Calculated properties

Zr3Ge3N8 (space group Imm2) was studied in PBE, where its theoretical energy band gap equals 0.74 eV.
Sn2HfZrO6 (space group P4/mmm) was studied in MACE-MPA-0 (machine-learned potential) (remark: without LO-TO splitting), where its highest optical phonon frequency at Γ equals 745 cm⁻¹.
Ba2Hf2N3F3 (space group P-4m2) was studied in PET-MAD-S 1.6+D3(BJ) (machine-learned potential), where its modulus of rigidity (Hill average) equals 73.91 GPa, its Hill-averaged Young's modulus equals 186.2 GPa, its stiffness matrix element C11 equals 249.0 GPa, its stiffness matrix element C12 equals 79.99 GPa, its stiffness matrix element C13 equals 68.95 GPa and its stiffness matrix element C33 equals 229.1 GPa.
Within PET-OMAD-S (machine-learned potential), Ag2Na2Cl3Br (space group Pmm2) (+2.4% biaxial strain in the (001) plane) is found to have a mean atomic volume of 22.5 A^3/atom.
Within LDA, Al2NP (space group P3m1) (+0.5% biaxial strain in the (0001) plane) is found to have an elastic strain energy of 0.484 meV per atom and an average in-plane normal stress (+ tensile, − compressive) of 1.109 GPa.
Within optB88-vdW, ordered Sc0.8In0.2N (space group I4/m) is found to have a hole effective mass (harmonic mean over directions) of 0.446 m₀.
Ta2MoCo9 (space group R-3m) (+1.6% uniaxial strain along [0001]) was studied in PBE, where its D(E) averaged from about 0.4 eV below to about 0.4 eV above EF equals 0.973 states/eV per atom.
Within MACE-MPA-0 (machine-learned potential), BaGa2ZrO6 (space group R32) (remark: without LO-TO splitting) is found to have a highest optical phonon frequency at Γ of 692 cm⁻¹.
Within MACE-MPA-0 (machine-learned potential), FeMnSSe (space group R3m) is found to have a formation enthalpy of -0.22 eV/atom.
Within rev-vdW-DF2, cubic germanium selenide is found to have a mean atomic volume of 22.9 A^3/atom. In the lab, GeSe (Pnma) shows a volume of 22.91 Å³/atom (diffraction).
Within MACE-MPA-0 (machine-learned potential), PbGe7 (space group I-42m) is found to have a formation enthalpy of 0.10 eV/atom.
Within PBE, NaInS2 (space group I-42d) is found to have a hole effective mass (harmonic mean over directions) of 0.674 m₀.
Within PET-OMAD-S (machine-learned potential), Zr4CP4 (space group I4/mmm) is found to have a mean atomic volume of 23.6 A^3/atom.
Ca2SrTi3O9 (space group Amm2) (-3% uniaxial strain along [100]) was studied in rigid-ion Morse (force field) (remark: doubtful), where its elastic strain energy equals 7.324 meV per atom and its longitudinal stress in uniaxial tension (+) or compression (−) equals -6.936 GPa.
Within PBE+D3(BJ), Ta2W2Se7Te (space group P1) (+2.4% uniaxial strain along [001], other dimensions held) (remark: doubtful: it relaxed to a cell whose proportions differ from the given one's by over 8%) is found to have a D(E) averaged from about 0.4 eV below to about 0.4 eV above EF of 0.495 states/eV per atom, an elastic strain energy of 5.472 meV per atom and a longitudinal stress in uniaxial tension (+) or compression (−) of 3.511 GPa.
ordered CdSe0.75Te0.25 (space group P3m1) (-1.2% biaxial strain in the (0001) plane) was studied in PBE, where its elastic strain energy equals 2.449 meV per atom and its average in-plane normal stress (+ tensile, − compressive) equals -0.895 GPa.
lutetium tantalate (space group P-4m2) was studied in PBE, where its D_calc equals 10.30 g/cc, its mean distance to the closest neighbouring atom equals 2.077 Å, its lattice constant a equals 3.564 Å, its cell parameter along the c axis equals 5.327 Å and its mean Lu-site bond distance (CN = 4) equals 2.137 Å. In the lab, LuTaO4 (phase not stated) shows a density of 9.75 g/cm³.
SiGe (space group Imm2) was studied in r²SCAN, where its K0 equals 86 GPa.
Within SevenNet-0 (machine-learned potential), Pt2Mo2Se5Te3 (space group P3m1) (remark: doubtful: it includes the strain energy of another functional's geometry) is found to have a formation enthalpy of -0.40 eV/atom.
Within r²SCAN, NaAgSe (space group I4/mmm) is found to have a theoretical min. direct gap of 2.399 eV.
Within MACE-MPA-0 (machine-learned potential), InSc3O6 (space group Cm) is found to have a lowest Γ-point phonon frequency excluding acoustic modes (imaginary reported as negative) of 65.56 cm⁻¹.
antifluorite Rb2S (space group Fm-3m) was studied in PBEsol (remark: without LO-TO splitting), where its highest optical phonon frequency at Γ equals 145 cm⁻¹.
A 2D sheet of HfZrS2Se2 (-1% biaxial strain in its plane) was studied in PBE, where its mean distance to the closest neighbouring atom equals 2.603 Å, its geometric thickness (center to center of the outermost atoms) equals 3.279 Å, its min. Hf–1NN distance equals 2.560 Å and its maximum distance from Hf to its first-shell neighbors equals 2.684 Å.
ordered Mg0.5Zn0.5O (space group Pmc21) (-0.8% uniaxial strain along [100]) was studied in r²SCAN, where its elastic strain energy equals 0.370 meV per atom and its longitudinal stress in uniaxial tension (+) or compression (−) equals -1.034 GPa.